We ran PET-OMAD-S (machine-learned potential) on Hf₅TiIn₂ (C222) and found that its volume per atom is 20.6 Å^3/atom.
We ran MACE-MPA-0 (machine-learned potential) on Ba2ScAgO4 (P4/mmm) and found that its volume per atom is 18.4 Å^3/atom.
When Ba₃Pb₂SnS₆ (C2) is calculated with DFT-HSE06, the theoretical density is 5.241 g cm⁻³, the ⟨d_NN⟩ is 2.877 angstrom, the lattice parameter a is 7.606 angstrom, the cell parameter along the b axis is 13.28 angstrom, the c-axis length is 7.558 angstrom and the lattice parameter β (conventional cell) is 109.2 deg.
When L12 Fe₃Ge is calculated with TPSS, the volume per atom is 11.7 Å^3/atom. Experimentally, Fe3Ge (P63/mmc) has a volume of 12.21 Å³/atom (diffraction).
We ran SCAN on Be₂CdS₂Se (Cmc2₁) and found that its computed minimum direct band gap is 3.155 eV.
We ran r2SCAN+rVV10 on Mo₂STe₃ (P-3m1) (remark: without LO-TO splitting) and found that its ω_max(Γ) is 397 1/cm.
When Nb₃MoRu₂ (Cmmm) (-1.5% (001) biaxial strain) is calculated with DFT-PBEsol (remark: without LO-TO splitting), the ω_max(Γ) is 267 1/cm.
We ran DFT-PBEsol on SrCoO6Br (P312) and found that its formation energy from the elements is -1.01 eV atom⁻¹.